La6AlBi (P4/mmm, tetragonal), Ga_Al center, substitution level 1/4 by r2SCAN+SOC => D(E) averaged from about 0.4 eV below to about 0.4 eV above EF 1.175 states/eV per atom
Ba3V2O8 (R-3m) by r2SCAN+D3(BJ) => calculated maximum gap around the Fermi energy 4.207 eV, calculated HOMO-LUMO energy gap ΔEHL 4.207 eV [measured: band gap = 3.8 eV (powder, diffuse reflectance)]
GeSi3 (Pm, monoclinic) by hybrid DFT (HSE06) => calculated maximum gap around the Fermi energy 0.789 eV, calculated HOMO-LUMO energy gap ΔEHL 0.789 eV
La3Cu2Al3 (P2_1/m, monoclinic), Zn_Cu center, substitution level 1/8 by DFT (r2SCAN) => unit-cell edge length a 4.676 Å, b-axis lattice constant 15.24 Å, c-axis lattice parameter 5.714 Å, avg. dopant–NN distance (4 neighbors) 2.700 Å, lattice volume change on a per-atom basis 0.996 %
WPt3Ni (110) surface (C2/c, monoclinic), 8.4 Å slab by WC => D(E) averaged from about 0.2 eV below to about 0.2 eV above EF 0.999 states/eV per atom
PdAgSn4 (101) surface (P4/mmm, tetragonal), 15.1 Å slab by rev-vdW-DF2 => calculated band gap 0.00 eV
Ta2Cr (001) surface (I4/mmm, tetragonal), 19.3 Å slab by r2SCAN+rVV10 => electron work function 4.31 eV
Y3Au2Al7 (R-3m, rhombohedral), Li_Au center, 25% Li-doped by SCAN => D(E) averaged from about 0.4 eV below to about 0.4 eV above EF 0.356 states/eV per atom
Ca6GaAl, (100) thin film, ~13 Å slab cut parallel to {110} of the tetragonal parent structure, with Cd occupying the outermost Al sites by DFT (PBEsol) => mean nearest-neighbor separation 3.284 Å, thickness d from the bottommost to the topmost atom 10.61 Å, distance from a substituted site to the nearest host atom in the film 3.170 Å
CaZnAsH (R-3m, rhombohedral) by DFT (PBEsol) => electron band mass 0.46 m_0
MgB4 (Pnma), Au substituting for B (6-fold site), 1 in 32 by DFT (r2SCAN) => ΔE_sub 4.09 eV
LiFeTi2O6 (R3), neutral O vacancy (site 2 of 2), 40-atom cell by DFT (r2SCAN) (remark: not the ground state) => mean outward relaxation of the nearest neighbours around the defect 0.179 Å, largest atomic shift in the host crystal 0.350 Å
La2PdGa (110) surface (P4/mmm, tetragonal), 7.7 Å slab by hybrid DFT (HSE06) (remark: doubtful: it includes the strain energy of another functional's geometry) => γ_surf 0.88 J/m²
C15 CePt2, Ni_Pt center, substitution level 1/16 by DFT (PBEsol) => D(E) averaged from about 0.4 eV below to about 0.4 eV above EF 2.647 states/eV per atom, DOS spin polarization near EF 38.13 %, net magnetic moment of the simulation cell (spin only) 4.136 μ_B, largest single-site spin moment (m_max) 0.525 μ_B
tetragonal germanium phosphide, Ge_P⁰ center, supercell of 32 atoms, under germanium-rich conditions by hybrid DFT (HSE06) (remark: doubtful: it includes the strain energy of another functional's geometry) => E_form 0.66 eV
SrPb2Te2Se (C2, monoclinic) by mBEEF => direction-averaged hole mass mh (harmonic mean) 0.232 m_0